Calculated properties

InAl2As2Sb (Imm2), (010) surface, 8.5 Å film; r2SCAN+D3(BJ); ionisation energy 4.89 eV
monoclinic SnBaS2 (010) surface (No. 14), 6.0 Å thick layer; DFT-r2SCAN; ionisation energy 4.11 eV
MnBi (P63/mmc), (10-10) surface, 7.5 Å film; DFT-PBE; net spin moment 1.83 Bohr magnetons per atom
monoclinic ordered In0.75Ga0.25Se (No. 8); HSE06@PBE; calculated direct band gap 0.924 eV
orthorhombic ordered TaAs0.5P0.5 (No. 44); DFT-r2SCAN; density of states N(E) averaged over approximately E_F ± 0.2 eV 0.116 states/eV per atom
PdNiGaAs (Pmn21), Pt substituting for Pd, 1 in 8; DFT-r2SCAN; density of states N(E) averaged over approximately E_F ± 0.4 eV 0.333 states/eV per atom
orthorhombic ordered In0.75Ga0.25As0.25Sb0.75 (No. 25), In_Sb^× (site 2 of 3), 32-site supercell; DFT-PBE; calculated occupied-unoccupied gap 0.000 eV
orthorhombic PdPtGe2 (100) surface (No. 31), 7.4 Å thick layer; DFT-r2SCAN; density of states N(E) averaged over approximately E_F ± 0.4 eV 0.444 states/eV per atom
GeAsSe, Ge_As^× in a sheet, 24-site supercell; HSE06@PBE; conduction band minimum below the vacuum level 4.74 eV
rhombohedral iron palladium (FePd) (No. 166), (11-20) face, 5.3 Å thick layer; DFT-PBE (remark: doubtful: it includes the strain energy of another functional's geometry); γ_surf 1.79 J m⁻²
trigonal ordered Sn0.5Si1.5Ge3Pb (No. 157), V_Pb^×, 36-atom supercell, elemental reference states; r2SCAN+rVV10 (remark: doubtful: it includes the strain energy of another functional's geometry); ΔE_f 1.22 eV
trigonal CSi3 (11-20) surface (No. 156), 6.7 Å thick layer; DFT-PBEsol; mean nearest-neighbour distance 1.976 Å; film thickness t from the outermost nuclear positions 6.500 Å; minimum interatomic distance 1.821 Å
tetragonal PbLi4Se2I2 (No. 123); PET-OMat-S (machine-learned potential); E_f -1.03 eV/atom
orthorhombic SnSi2 (110) surface (No. 74), 9.7 Å film with H-terminated surfaces; rev-vdW-DF2; calculated direct band gap 1.617 eV
beta-ruthenium tetraphosphide (No. 2); DFT-PBE; a 4.741 Å; lattice constant b 7.196 Å; length of lattice vector c 7.575 Å; ρ_calc 4.743 g/cm^3; mean nearest-neighbour distance 2.223 Å; minimum interatomic distance 2.171 Å; vs experiment: a = 4.713 Å (diffraction, on the paper's own axes), density 4.84 g/cm³ (h (triclinic), 298 K, X-ray density)
tetragonal ordered Cd0.25Mg0.25Zn0.5Se (No. 111); DFT-PBE; K_0 51 GPa
trigonal Sn2TaS5Se (No. 156), Br_S (site 4 of 5), 1 out of 20; PBE+D3(BJ); density of states N(E) averaged over approximately E_F ± 0.4 eV 0.204 states/eV per atom
GeBiSbTe4 (R3m), sheet, 1 layer; optB88-vdW; energy of cleavage 0.42 J m⁻²
tetragonal AlGe2TaO8 (No. 119); DFT (LDA) (remark: doubtful); average electron effective mass 0.41 m_0
rhombohedral ordered KCl0.5Br0.5 (11-20) surface (No. 166), 4.5 Å thick layer; DFT-PBEsol; γ_surf 0.22 J m⁻²
Sn2S2SeTe (P1), neutral Se-on-Sn antisite (site 3 of 4), 24-atom cell, from the pure elements; rVV10; ΔE_f 1.43 eV
CuPt-ordered InGaAs2 (R3m), C substituting for As (next to 1 Ga and 3 In), 1 in 14; DFT-PBEsol; substitutional energy 2.51 eV
orthorhombic NiCoTi2Si8 (No. 65), Si_Ti^×, 24-site supercell; DFT-PBE; average outward displacement of the defect's nearest neighbors 0.009 Å; largest displacement of a host atom 0.026 Å
orthorhombic ordered YRe2Si0.5Ge0.5C (No. 38); PET-MAD-S 1.6 (machine-learned potential); shear modulus (VRH average) 73.68 GPa; Hill Young's modulus E_H 195.5 GPa; highest Γ-point phonon frequency of the simulation cell 777.0 cm-1; ν (Hill average) 0.327; longitudinal acoustic velocity (polycrystalline average) 5.083 km s⁻¹; polycrystalline transverse sound velocity 2.580 km s⁻¹